First-principles data

According to DFT (r2SCAN), rhombohedral Ca3WO6 (space group No. 148) has a mean atomic volume of 14 Å³ per atom. In the lab, Ca3WO6 (P21/c) shows a volume of 12.91 Å³/atom (diffraction).

According to r2SCAN+rVV10, monoclinic C4H14CdCl2N2O5S (space group No. 4) has a mean atomic volume of 10 Å³ per atom. When it is measured, the volume is 10.19 Å³/atom (293 K, diffraction).

At the DFT (r2SCAN) level, monoclinic Na6LiCd (space group No. 12) shows a mean atomic volume of 32 Å³ per atom.

According to DFT (r2SCAN), CaCu3Co4O12 (space group Im-3) has a mean atomic volume of 9 Å³ per atom.

According to r2SCAN+rVV10, 2H-MoSeS (space group No. 186) has a mean atomic volume of 19 Å³ per atom.

At the r2SCAN+rVV10 level, monoclinic In3AsTeSe2 (space group No. 8) shows a mean atomic volume of 31 Å³ per atom.

At the r2SCAN+rVV10 level, rhombohedral Ca2AsI (space group No. 166) shows a mean atomic volume of 30 Å³ per atom. In experiments on it, the volume is 31.10 Å³/atom (diffraction).

At the DFT (r2SCAN) level, monoclinic CuGaTeS (space group No. 9) shows a mean atomic volume of 23 Å³ per atom.

According to DFT (r2SCAN), kukharenkoite-(La) (Ba2La(CO3)3F) has a mean atomic volume of 14 Å³ per atom. Experiment gives Ba2La(CO3)3F (P21/m) a volume of 13.68 Å³/atom (diffraction).

At the DFT (r2SCAN) level, SmNi2As2 (space group P4/nmm) shows a mean atomic volume of 16 Å³ per atom.

According to r2SCAN+rVV10, CdI2-type MgI2 has a mean atomic volume of 34 Å³ per atom. Measurements on it find a volume of 34.18 Å³/atom (150 K, diffraction).

According to r2SCAN+U, rhombohedral Ba3Co10O17 (space group No. 166) has a mean atomic volume of 11 Å³ per atom. When it is measured, the volume is 11.20 Å³/atom (296 K, diffraction).

At the r2SCAN+rVV10 level, tetragonal AgCuInGaTe4 (space group No. 82) shows a mean atomic volume of 30 Å³ per atom.

According to r2SCAN+rVV10, AgInSnSe4 (space group Imma) has a mean atomic volume of 26 Å³ per atom.

At the DFT (r2SCAN) level, orthorhombic Gd3InO6 (space group No. 36) shows a mean atomic volume of 14 Å³ per atom.

At the r2SCAN+rVV10 level, rhombohedral CuScTe2 (space group No. 160) shows a mean atomic volume of 26 Å³ per atom.